DFT results

In3AlGa2N6 (space group P31m), ε_[0001] = +1.5%, uniaxial by MACE-MPA-0 (machine-learned potential) -> atomic volume 13.7 Å³/atom
Mo3ReS8 (space group Imm2), -0.5% biaxial strain in the (010) plane by PBE+D3(BJ) -> atomic volume 17.0 Å³/atom
In6AlPAs6 (space group Cm), -1% (010) biaxial strain by r2SCAN -> atomic volume 26.8 Å³/atom
LiCaAgAl (space group F-43m) by PBE -> atomic volume 20.2 Å³/atom
LiSc (space group P4mm) by PBEsol -> atomic volume 21.3 Å³/atom
TaNb2P3 (space group I4/mmm) by PBEsol -> atomic volume 15.8 Å³/atom
LaZn2 (space group Imma), +1.6% (001) biaxial strain by PBEsol -> atomic volume 21.3 Å³/atom [experiment: unstrained LaZn2 (Imma): volume = 23.00 Å³/atom (diffraction)]
HfZr (space group R-3m) by r2SCAN -> atomic volume 22.9 Å³/atom